First-principles data

r2SCAN+rVV10 predicts that C4MgSi4 in P-3m1 has a compression modulus of 191 GPa. DFT (r2SCAN) predicts that Li2Mn2GeAs in P4mm has a compression modulus of 41 GPa. DFT (r2SCAN) gives IrZn2 in I4/mmm a compression modulus of 174 GPa. r2SCAN+U predicts that Ba7Mn6O20Pb in Cm has a compression modulus of 101 GPa. DFT (r2SCAN) gives Gd2HfO5 in Cmcm a compression modulus of 148 GPa. DFT (r2SCAN) predicts that cobalt(II) telluride (CoTe) in P63/mmc has a compression modulus of 81 GPa. r2SCAN+rVV10 gives N4Ta3 in I-4m2 a compression modulus of 323 GPa. r2SCAN+U gives LiNbO3-type magnesium titanate a compression modulus of 178 GPa. As measured, MgTiO3 (R-3) has a bulk modulus of 161 GPa (single crystal, high-pressure single-crystal X-ray diffraction). DFT (r2SCAN) gives vaterite-type terbium orthoborate in C2/c a compression modulus of 180 GPa. r2SCAN+rVV10 gives GeLi3Rh3Sn2TiZr2 in I-4m2 a compression modulus of 143 GPa. r2SCAN+rVV10 predicts that Cu3LiRh4Sn4Zr4 in P-43m has a compression modulus of 159 GPa. DFT (r2SCAN) gives TlSr2LaHf2Zr2O12 in P1 a compression modulus of 167 GPa. DFT (PBEsol) predicts that B2Ba3FLiNb2O11 in Amm2 has a compression modulus of 106 GPa. DFT (r2SCAN) predicts that MoSi3Tc4 in C2/m has a compression modulus of 275 GPa. DFT (r2SCAN) gives SrTaN2 in R-3m a compression modulus of 197 GPa. DFT (PBEsol) predicts that Cd2LaP3Zn in Cmcm has a compression modulus of 65 GPa. r2SCAN+rVV10 gives cesium tin(IV) iodide double perovskite a compression modulus of 14 GPa. DFT (PBEsol) gives K2SbTe3Tl in P213 a compression modulus of 14 GPa. r2SCAN+rVV10 predicts that Ba4Hf7O24PtRa4 in P-43m has a compression modulus of 175 GPa. DFT (r2SCAN) gives FeHo7Ni8Sb8 in F-43m a compression modulus of 102 GPa. r2SCAN+rVV10 gives Ga7GeAs3S4 in Pm a compression modulus of 59 GPa. DFT (r2SCAN) gives lithium azide (LiN3) in Pa-3 a compression modulus of 38 GPa. As measured, LiN3 (C2/m) has a bulk modulus of 19.1 GPa (equation of state). DFT (r2SCAN) predicts that TaC in P63/mmc has a compression modulus of 335 GPa. When TaC (Fm-3m) is measured, the bulk modulus is 330 GPa. DFT (r2SCAN) predicts that beryllium carbonate (BeCO3) in R-3c has a compression modulus of 169 GPa.